zinc-blende gallium mononitride [F-43m], Pt dopant on a Ga site, 1 in 27 | r2SCAN+rVV10 | calculated largest gap near E$_F$ 0.664 eV | calculated gap between the highest occupied and lowest unoccupied levels 0.664 eV; vs experimental value: undoped GaN (cubic, F-43m): band gap 3.3 eV
Na$_2$Ga$_2$GeS$_6$ [Fdd2], neutral Na self-interstitial, 44-atom cell, from the pure elements | r2SCAN | E$_f$ -0.16 eV
Rb$_6$Tl$_3$AsP$_2$ [C2] | HSE06 | calculated band-gap energy 0.73 eV
β-SeO2 [Pmc21], Fe substituting for Se (site 1 of 2), 12.5% Fe | r2SCAN | calculated largest gap near E$_F$ 0.981 eV | calculated gap between the highest occupied and lowest unoccupied levels 0.289 eV
Hf$_2$ZrSiC$_4$ [P3m1] | PET-OMat-S (machine-learned potential) | ΔH$_f$ -0.21 eV/atom
Mg$_3$Rh$_3$In [R-3m] | MACE-MPA-0 (machine-learned potential) | bulk elastic modulus 92 GPa
Rh$_4$InSn$_6$(0 0 1) [I-42m], 9.7 Å film | PBEsol | surface energy 1.04 J m-2
manganese aluminium boride MAB phase | r2SCAN | density of states within about 0.4 eV of the Fermi energy 0.390 states/eV per atom | spin polarization near the Fermi level 45.18 % | maximum local spin moment 0.535 μB; vs experimental value: ordered moment 0.71 μB (for Mn, at 1.6 K, by neutron diffraction)
Ca$_2$CdSbBi [Cmc2$_1$] | N12 (remark: doubtful: it includes the strain energy of another functional's geometry) | ΔH$_f$ -0.61 eV/atom
Ca2Ru3O8 [C2/m] | MACE-MPA-0 (machine-learned potential) | ΔH$_f$ -1.76 eV/atom
PdCu$_4$Zn$_5$(1 1 0) [P4/mmm], 8.3 Å film | r2SCAN | average nearest-neighbour interatomic distance 2.536 Å | shortest interatomic distance 2.495 Å
Hf2VS6 [R-3], sheet, 2 layers | HSE06+D3(BJ) | magnetic moment 0.11 μ_B/atom
Sr$_2$CaAu$_4$Ga$_3$ [P-4m2], neutral Ca self-interstitial, 30-atom cell | PBEsol | density of states within about 0.4 eV of the Fermi energy 0.474 states/eV per atom
Ca2Pt3NiGe4 [P-4m2], neutral Ge vacancy (site 2 of 3), 30-atom cell | r2SCAN | mean outward NN displacement Δr around the defect 0.036 Å | maximum change in position of a host atom 0.095 Å
IrIn$_2$(1 0 1) [I4/mcm], 6.4 Å film | r2SCAN | calculated band-gap energy 0.00 eV
Ru$_3$GeSi$_2$ [P4/mmm], neutral vacancy on the Ru sublattice (14-fold site), 24-atom cell | OFR2 | density of states within about 0.4 eV of the Fermi energy 0.280 states/eV per atom